Formula	Space group	Functional	Result	expt.
LiCuAu2	P4/mmm	r2SCAN	ΔEf -0.32 eV per atom	-
C6H4Cl2N2O2	P21/c	r2SCAN+rVV10	ΔE(VB1–VB2) 0.00 eV	-
trigonal KW₃Cl₉	No. 162	r2SCAN+U shifted to the HSE06 gap	calculated onset–gap separation (E_onset − E_gap) 0.21 eV; direct optical absorption onset E_onset at 10 μm⁻¹ 2.29 eV; direct absorption coefficient at 589 nm 3.5 per μm; photovoltaic efficiency limit of a 0.5 μm film from direct optical transitions 25.9 %	-
tetragonal Sc₂VGaC	No. 123	r2SCAN	per-atom electron population of the occupied Ga(4p) states 2.7; occupied Ga 4p band center relative to the Fermi level -1.89 eV; per-atom electron population of the occupied C(2p) states 3.5; occupied C 2p band center relative to the Fermi level -3.24 eV	-
SrTcPH	P4/nmm	r2SCAN	ε2^inter(0.5 eV) 8.5; ε2^inter(0.75 eV) 10; ε2^inter(1 eV) 8.9; ε2^inter(1.25 eV) 7.8; ε2^inter(1.5 eV) 7.3; ε2^inter(2 eV) 7.1	-
trigonal lithium hexathiohypodiphosphate	No. 164	r2SCAN	cell volume per atom 17.7 Å³ per atom	Li4P2S6 (P321): volume = 17.53 Å³/atom (298 K, diffraction)
IrBrCl2	Cm	r2SCAN+rVV10 shifted to the HSE06 gap	RI at 589 nm (5° from the c axis) 2.17; real part of the refractive index for E ∥ b at 589 nm 2.40; n(589 nm) nearly ⊥ bc 2.44	-
Ra2EuWO6	Fm-3m	r2SCAN	highest nuclear quadrupole resonance frequency of oxygen 0.015 MHz	-
orthorhombic ordered Hf₂.₅Zr₂.₅Sn₃	No. 38	r2SCAN	smallest hafnium–hafnium separation d_min 2.88 Å; Hf–Sn nearest-neighbor distance 2.90 Å; Zr–Sn nearest-neighbor distance 2.90 Å	-
rhombohedral Co₃Cu	No. 166	r2SCAN	magnetization 1.44 T; electron spin polarisation at εF -62 %	-
CdCo4O8	C2/m	HSE06	magnitude of the largest Co magnetic moment within atomic spheres 1.01 Bohr magnetons	-
orthorhombic ordered Ba₀.₆₂₅Sr₀.₃₇₅	No. 65	r2SCAN	Ba–Sr nearest-neighbor distance 4.27 Å; smallest barium–barium separation d_min 4.30 Å	-
RaAg6Cl8	R-3	r2SCAN+rVV10	Ag–Cl nearest-neighbor distance 2.53 Å; Ra–Cl nearest-neighbor distance 3.22 Å	-
BaPd4In2Sn	R-3m	r2SCAN	cell volume per atom 22.1 Å³ per atom	-
rhombohedral Ba₂CaSbO₆	No. 148	r2SCAN	mean atoms-in-molecules (AIM) basin volume for Ba 23.5 Å3; mean atoms-in-molecules (AIM) basin volume for Ca 10.8 Å3; mean atoms-in-molecules (AIM) basin volume for Sb 8.6 Å3; mean atoms-in-molecules (AIM) basin volume for O 14.4 Å3	-
rhombohedral Mg₂Al₃Ge	No. 166	r2SCAN	CIE 1976 lightness 92; a* 0.00; CIELAB b* 0.00; chroma (C*ab) 0.00	-
tetragonal NiPt₁₂In₃	No. 123	r2SCAN	cell volume per atom 15.7 Å³ per atom	-
Y2Ni2Sn3	Cmcm	r2SCAN	CIE 1976 lightness 74; a* 2; CIELAB b* 1; chroma (C*ab) 3	-
2-MnP4	P-1	r2SCAN	shear modulus μ 128 GPa; Young's modulus E 295 GPa; Poisson's ratio σ 0.16; density ρ 4.09 g/cc; K 142 GPa; AU 0.34	density = 4.065 g/cm³ (triclinic 2-layer (2L), 298 K, X-ray density)
monoclinic Na₂In₂Se₃S	No. 5	r2SCAN+rVV10	ΔEf -0.99 eV per atom	-
Cu2BCl6	Ibam	r2SCAN+U+rVV10	mean atoms-in-molecules (AIM) basin volume for Cu 13.8 Å3; mean atoms-in-molecules (AIM) basin volume for B 2.5 Å3; mean atoms-in-molecules (AIM) basin volume for Cl 29.1 Å3	-
CaEu(CN2)Cl2	Cm	r2SCAN	per-atom electron population of the occupied N(2p) states 4.0; VBM-referenced center of mass of the occupied N 2p partial DOS -5.96 eV; per-atom electron population of the occupied Cl(3p) states 5.6; VBM-referenced center of mass of the occupied Cl 3p partial DOS -5.75 eV	-
tetragonal CaNi₂Zn₄	No. 139	r2SCAN	magnitude of the Ni quadrupole coupling constant 13.4 MHz; highest nuclear quadrupole resonance frequency of nickel 6.72 MHz; electric field gradient Vzz at Zn -4.82 ×10²¹ V/m²; asymmetry parameter of the electric field gradient at Zn 0.80; magnitude of the Zn quadrupole coupling constant 14.2 MHz; highest nuclear quadrupole resonance frequency of zinc 3.88 MHz	-
HgCd2F6	P42/mnm	r2SCAN	Cd–F nearest-neighbor distance 2.21 Å; Hg–F nearest-neighbor distance 2.27 Å	-
trigonal LaHfNi₂Si₂	No. 164	r2SCAN	lanthanum 5d density of states at the Fermi energy per eV per lanthanum atom 1.01; lanthanum 4f density of states at the Fermi energy per eV per lanthanum atom 0.069; hafnium 5d density of states at the Fermi energy per eV per hafnium atom 0.42; nickel 3d density of states at the Fermi energy per eV per nickel atom 0.47; silicon 3p density of states at the Fermi energy per eV per silicon atom 0.22	-
rhombohedral Ti₂NbCo₉	No. 166	r2SCAN	smallest cobalt–cobalt separation d_min 2.31 Å; Ti–Co nearest-neighbor distance 2.67 Å; Nb–Co nearest-neighbor distance 2.72 Å	-
Sc2NiAuC	P4/mmm	r2SCAN	per-atom electron population of the occupied Sc(3d) states 1.8; occupied Sc 3d band center relative to the Fermi level -2.69 eV; per-atom electron population of the occupied Ni(3d) states 8.7; occupied Ni 3d band center relative to the Fermi level -2.42 eV; per-atom electron population of the occupied Au(5d) states 9.6; occupied Au 5d band center relative to the Fermi level -5.15 eV	-
monoclinic C₃H₄N₄O	No. 14	r2SCAN + spin-orbit coupling	r2SCAN band gap with spin-orbit coupling 4.22 eV	-
Yb4Mn2Sn5	C2/m	r2SCAN	ρλ along the worst axis 81.7 ×10⁻¹⁶ Ω m²	-
tetragonal BaMg₂PtGe	No. 107	r2SCAN	plasma frequency 3.89 eV; vF,rms 5.41 ×10⁵ m/s; electrical resistivity times electron MFP 21.6 ×10⁻¹⁶ Ω m²; minimum plasma frequency 2.93 eV; ωp,max 5.30 eV; ρ × λ (best axis) 14.9 ×10⁻¹⁶ Ω m²	-
tetragonal Y₃Rh₂Ir	No. 123	r2SCAN	electronic density of states at the Fermi level N(EF) 0.36 per eV per atom	-
monoclinic NaCu₃F₇	No. 15	r2SCAN	Cu–F nearest-neighbor distance 1.86 Å; Na–F nearest-neighbor distance 2.34 Å	-